| crystal | symmetry | case | measured | functional | volume [Å³ per atom] |
|---|---|---|---|---|---|
| Sc2Pd2AgAu | Amm2 | - | - | r2SCAN | 17.6 |
| SrBi2O4 | C2/m | +0.75% biaxial strain in the (100) plane | - | rVV10 | 18.7 |
| MgZnSe2 | R3m | at 3 GPa | - | PBEsol | 23.1 |
| Ga2AlP2Sb | P3m1 | at 1.5 GPa | - | r2SCAN | 22.5 |
| TaIrRhZn | Imm2 | - | - | MACE-MPA-0 (machine-learned potential) | 14.9 |
| Nb2Co | I4/mcm | +3% biaxial strain in the (110) plane | - | AM05 | 15.5 |
| alpha-PbO | P4/nmm | - | volume = 19.83 Å³/atom (295 K, diffraction) | LDA | 18.9 |
| Y6InBiO2 | Fm-3m | +0.5% uniaxial strain along [110] | - | r2SCAN | 22.0 |